[PBEsol] SnGeSi4N8 (Pm): V/N = 11.6 Å³/atom
[HSE06] monoclinic HfTiAu2 (C2/m): V/N = 18.3 Å³/atom
[PET-MAD-S 1.6 (machine-learned potential)] orthorhombic ScZr2P (Cmcm): V/N = 20.1 Å³/atom
[rMS-RPBEl] Sc4Te3Se (Pm-3m): V/N = 24.6 Å³/atom
[PBEsol] monoclinic Pd8BiP3 (Cm): V/N = 15.6 Å³/atom
[r2SCAN] Nb (P63/mmc): V/N = 18.7 Å³/atom; vs measured: Nb (Im-3m): volume = 18.07 Å³/atom (diffraction)
[PET-OMAD-S (machine-learned potential)] orthorhombic AgNbS3 (Cmcm): V/N = 17.9 Å³/atom
[PBEsol] SrCaAuN (Cmcm): V/N = 21.0 Å³/atom